1. tetragonal Cs2Cd2SbBi [P4mm]: TM volume 36.4 Å³/atom
2. triclinic C10H6S2 [P-1], at 2 GPa: r2SCAN+D3(BJ) volume 9.9 Å³/atom; vs expt.: C10H6S2 (P-1) at ambient pressure: volume = 11.80 Å³/atom (298 K, diffraction)
3. Ti5In4Ga [P4/mmm], -3% uniaxial strain along [110]: PET-OMat-S (machine-learned potential) volume 18.4 Å³/atom
4. tetragonal magnesium mercury lead arsenide MgHgPb2As4 [I-4]: PBEsol volume 29.4 Å³/atom
5. tetragonal tantalum phosphide TaP [I4_1md], +0.8% uniaxial deformation along [110]: OFR2 volume 15.7 Å³/atom
6. tetragonal intermetallic Sc2Cu2Ga [P4/mbm], +1.2% uniaxial deformation along [110]: r2SCAN volume 16.9 Å³/atom
7. cubic intermetallic PdCd [Pm-3m]: PBEsol volume 16.5 Å³/atom; vs expt.: PdCd (P4/mmm): volume = 16.64 Å³/atom (diffraction)
8. orthorhombic BTe [Fmm2]: LDA volume 20.4 Å³/atom
9. triclinic Sn4SeS5Te2 [P1]: rVV10 volume 26.6 Å³/atom
10. ZrScTi2V2Ru2 [P-4m2]: r2SCAN+D3(BJ) volume 16.2 Å³/atom
11. orthorhombic Pb2Sn2SeS3 [Cmmm]: r2SCAN volume 26.3 Å³/atom
12. tetragonal intermetallic ZrCd2 [I4_1/amd], (001) biaxial strain, ε = -0.75%: PBEsol volume 20.5 Å³/atom
13. triclinic Ca2Pb2SbPAs2 [P1]: r2SCAN volume 31.4 Å³/atom
14. hexagonal Na2Zn2GeSn [P-6m2]: PET-OMat-S (machine-learned potential) volume 21.2 Å³/atom
15. orthorhombic Li2ZnGeS4 [Pmn2_1]: HSE06 volume 20.0 Å³/atom; vs expt.: Li2ZnGeS4 (Pc): volume = 19.84 Å³/atom (296 K, diffraction)
16. orthorhombic zirconium titanium tantalum nitride ZrTiTa2N4 [Pmm2], (001) biaxial strain, ε = +2%: PET-OMAD-S (machine-learned potential) volume 10.8 Å³/atom
17. La3Zn2Ga4 [C2/m]: PBEsol volume 22.5 Å³/atom
18. triclinic intermetallic Cu4ZnAl [P-1]: PBEsol (remark: doubtful: it relaxed to a cell whose proportions differ from the given one's by over 8%) volume 12.2 Å³/atom
19. rhombohedral tungsten selenide WSe2 [R-3m]: rev-vdW-DF2 volume 20.2 Å³/atom; vs expt.: WSe2 (P63/mmc): volume = 20.15 Å³/atom (diffraction)
20. hexagonal Mn2CSb [P6_3/mmc]: OFR2 volume 13.3 Å³/atom
21. tetragonal hafnium iron boride HfFe2B2 [I4/mmm]: LDA volume 9.8 Å³/atom
22. tetragonal intermetallic Zr4AuCu [I422]: OFR2 volume 19.7 Å³/atom
23. Ta2CoSi2 [P4/mbm]: PBEsol volume 14.0 Å³/atom
24. orthorhombic LaInO3 [Pnma]: PET-OMAD-S (machine-learned potential) volume 14.2 Å³/atom; vs expt.: volume = 13.97 Å³/atom (295 K, diffraction)
25. orthorhombic gold germanide AuGe4 [Ccce], (010) biaxial strain, ε = -1.2%: HSE06 volume 18.7 Å³/atom
26. Ga3AlN4 [Cm]: GFN1-xTB (tight binding) volume 12.8 Å³/atom
27. cubic cesium cadmium hydride CsCdH3 [Pm-3m]: LAK volume 16.8 Å³/atom
28. cubic antiperovskite Ca3SnO: optB88-vdW volume 22.3 Å³/atom; vs expt.: volume = 22.59 Å³/atom (diffraction)
29. hexagonal intermetallic TiAl2 [P6_422]: HSE06 volume 16.7 Å³/atom; vs expt.: TiAl2 (Cmmm): volume = 16.09 Å³/atom (diffraction)
30. monoclinic intermetallic CoPt3Pd4 [C2/m]: SevenNet-l3i5 (machine-learned potential) volume 15.0 Å³/atom
31. orthorhombic In4SnSb2Se [Aem2]: r2SCAN volume 34.3 Å³/atom
32. Nb3W2Mo3 [Immm], +1% biaxial strain in the (001) plane: PET-OMat-S (machine-learned potential) volume 16.9 Å³/atom